First-principles data

- MoPt2 in I4/mmm: PBEsol volume 15.2 Å³/atom [measured: MoPt2 (Immm): volume 14.77 Å³/atom (diffraction)]
- Al₃P₂As in C2/m, #12: PBEsol volume 21.9 Å³/atom
- Cu3Au-type TiIr₃: LDA volume 13.9 Å³/atom [measured: volume 14.36 Å³/atom (diffraction)]
- La₃Y₃Hg₃Mg₂Al in Imm2, #44: HSE06 volume 28.1 Å³/atom
- VNi₅ in Cmmm, #65: HSE06 volume 10.7 Å³/atom
- CaYC4 in Cmmm, +2% uniaxial strain along [001]: PET-MAD-S 1.6 (machine-learned potential) volume 15.0 Å³/atom
- Y₃GaSe₂ in Immm, #71, +2% (001) biaxial strain: HSE06 volume 25.2 Å³/atom
- Hf₂AuAg₃ in P4mm, #99: PET-OMat-S (machine-learned potential) volume 18.8 Å³/atom
- silver zinc phosphate (AgZnPO₄) in I4̄, #82, -1.6% (001) biaxial strain: HSE06 volume 14.3 Å³/atom [measured: unstrained AgZnPO4 (P21/c): volume 14.08 Å³/atom (296 K, diffraction)]
- cadmium monoxide (CdO) in R3m, #160, uniaxial [0001] strain of +2%: LDA volume 15.9 Å³/atom [measured: unstrained CdO (Fm-3m): volume 12.94 Å³/atom (diffraction)]
- rock salt burnt lime, uniaxial [110] strain of +1.6%: LDA volume 13.2 Å³/atom [measured: unstrained CaO (Fm-3m): volume 13.94 Å³/atom (298 K, diffraction)]
- W₂IrNi in P4/mmm, #123: MS-PBEl volume 13.9 Å³/atom
- Pd₅SnSi in P4/mmm, #123: vdW-DF volume 17.0 Å³/atom
- LaRu₂GeSi in I4mm, #107: AM05 volume 17.8 Å³/atom
- TiNb3B4 in Cm: PET-OMat-S (machine-learned potential) volume 11.3 Å³/atom
- A15 V₃Ge in Pm3̄n, #223, uniaxial [110] strain of +2.4%: r²SCAN volume 13.4 Å³/atom [measured: unstrained V3Ge (Pm-3n): volume 13.48 Å³/atom (diffraction)]